Compound  Space group  System  Method  Result  expt.
Zr2WO6  C2/m  -  r2SCAN+U+rVV10  maximum magnetic moment on an individual atom 0.96 Bohr magnetons; J_s 0.00 T; FM stabilisation energy against the most favourable competing order -5 meV per magnetic atom  -
Al5Mg3Ca4  P63/mmc  -  r2SCAN+rVV10  {0001} Wulff area fraction 11.7 %  -
Nb3N (210) surface  Pnma  -  DFT-LDA  WF 4.40 eV  -
SnAl2Se  I-42d  -  the study of doping limits (r2SCAN, against HSE06's band edges)  n-type doping limit below the conduction band minimum 0.11 eV; p-type doping limit relative to the valence band maximum 0.25 eV; larger of the n-type and p-type doping limits 0.25 eV  -
orthorhombic NaOH  -  -  r2SCAN meta-GGA  theoretical smallest direct band-gap energy E_g,dir 3.69 eV  -
HgCdTeS  I212121  -  r2SCAN+rVV10  atomic volume 29.6 Å³ per atom  -
IrPS  P213  -  r2SCAN+rVV10  atomic volume 15.1 Å³ per atom  -
SrAs3  C2/m  -  HSE06 hybrid DFT  theoretical smallest direct band-gap energy E_g,dir 0.65 eV; theoretical electronic band gap E_g with SOC included 0.46 eV; crystal density 5.05 g/cm3; formation energy with respect to competing phases 19 meV/atom  -
Bi3SbTe6  P21/m  -  HSE06 hybrid DFT  atomic volume 36.5 Å³ per atom  -
NiCoU (010) surface  Imma  -  r2SCAN meta-GGA  WF 3.79 eV  -
In2BaO4  P21/c  -  HSE06 hybrid DFT  theoretical smallest direct band-gap energy E_g,dir 2.71 eV; theoretical electronic band gap E_g with SOC included 2.71 eV  band gap 2.8 eV (monoclinic, powder, diffuse reflectance)
LuKGe2O6  C2/c  -  r2SCAN+rVV10  bulk modulus 93 GPa  -
FeLi2I4  P-42m  -  r2SCAN meta-GGA  bulk modulus 12 GPa  -
PbB2Se4  I422  -  QSGW with the vertex  vertex-corrected QSGW band gap 3.21 eV; minimum direct band gap from QSGW with vertex corrections 3.30 eV  -
InAsSe  Pbam  -  r2SCAN+rVV10  theoretical bandgap energy 0.91 eV  -
ordered Ba1.5Ca0.5Zn  P4mm  -  DFT (PBEsol)  atomic volume 37.0 Å³ per atom  -
sulvanite TaCu3Te4  -  -  HSE06 hybrid DFT  theoretical smallest direct band-gap energy E_g,dir 2.32 eV; crystal density 6.69 g/cm3; formation energy with respect to competing phases -100 meV/atom  -
Pb3La10Sb3  P-62m  -  r2SCAN+rVV10  crystal density 7.29 g/cm3; formation energy with respect to competing phases 18 meV/atom; cohesive energy E_c 4.71 eV/atom; electronic density of states at the Fermi level N(E_F) 0.63 per eV per atom  -
N16PoS15F48  Cm  -  HSE06+D3  atomic volume 16.1 Å³ per atom  -
GaRh2Sr2 (110) surface  C2/c  -  r2SCAN+rVV10  WF 2.53 eV  -
Co3Ge4 (10-1) surface  C2/m  -  r2SCAN meta-GGA  WF 4.33 eV  -
stannite SnHgCu2Te4 (001) surface  -  -  r2SCAN meta-GGA  r2SCAN molecular adsorption energy of H2O -0.36 eV  -
Nd2CoRuSi2  P-4m2  -  r2SCAN meta-GGA  G 51 GPa; elastic modulus (E) 127 GPa  -
Ti3SnO8  P2  -  G₀W₀@r2SCAN  offset of the lowest direct bandgap above the fundamental bandgap in one-shot GW before excitonic corrections 0.20 eV  -
Ni4ErB  P6/mmm  -  r2SCAN meta-GGA  bulk modulus 180 GPa  -
CuPtCeGe2  P4/nmm  -  r2SCAN+rVV10  E_f -0.78 eV/atom  -
MoMgN2  P63/mmc  temperature: 300, doping: 20  a constant relaxation time in r2SCAN with spin-orbit coupling  Seebeck coefficient at room temperature and an electron concentration of 10²⁰ cm⁻³ in the constant relaxation time approximation -216 μV/K; p-type Seebeck coefficient S (CRTA, p = 10²⁰ cm⁻³, T = 300 K) 72 μV/K  -
Al2Pd5Si (201) surface  Pbam  -  RPBE  RPBE-calculated hydrogen adsorption energy ΔE_H* -0.27 eV; RPBE-calculated sulfur adsorption energy ΔE_S* -1.23 eV; difference in energy of adsorption (H minus S) at the GGA-RPBE level 0.96 eV  -
K6CdTe4  P63mc  -  DD-RSH-CAM with spin-orbit coupling  theoretical bandgap energy 3.11 eV  band gap 2.51 eV (powder, optical)
RhPd2  I4/mmm  -  r2SCAN meta-GGA  maximum magnetic moment on an individual atom 1.32 Bohr magnetons; J_s 0.59 T; Fermi-level spin polarization magnitude 56 %; FM stabilisation energy against the most favourable competing order 50 meV per magnetic atom  -
ordered Ge0.1875Si0.8125  P1  substitutional copper on the silicon site  the study of a defect (r2SCAN, against HSE06's band edges)  mid-gap defect formation energy in the most favourable chemical-potential limit 2.39 eV  -
AlCdSbTe  R3m  -  HSE06 hybrid DFT  theoretical bandgap energy 0.00 eV  -